Computed values

| crystal | space group | functional | volume [Å³ per atom] | experimental value |
|---|---|---|---|---|
| cubic YbCd6 | No. 197 | DFT-HSE06 | 23.5 | volume = 22.76 Å³/atom (diffraction) |
| half-Heusler GdPdBi | - | revPBE | 26.5 | - |
| RbAg2SbS4 | P3221 | rVV10 | 27.2 | volume = 26.49 Å³/atom (diffraction) |
| tetragonal cadmium telluromolybdate (CdMoTeO6) | No. 113 | DFT-HSE06 | 14.5 | volume = 14.05 Å³/atom (diffraction) |
| gamma-cesium lead triiodide | - | r²SCAN+D4 | 47.8 | volume = 44.51 Å³/atom (295 K, diffraction) |
| UAl3 | Pm-3m | HSE06+D3 | 18.7 | volume = 19.23 Å³/atom (diffraction) |
| monoclinic lithium trivanadate (LiV3O8) | No. 11 | PBE+U | 11.8 | volume = 11.48 Å³/atom (diffraction) |
| TaCl5 | C2/m | PET-OMat (a learned potential that was trained on PBE), at its own relaxed structure and not DFT's | 34.5 | volume = 26.38 Å³/atom (193 K, diffraction) |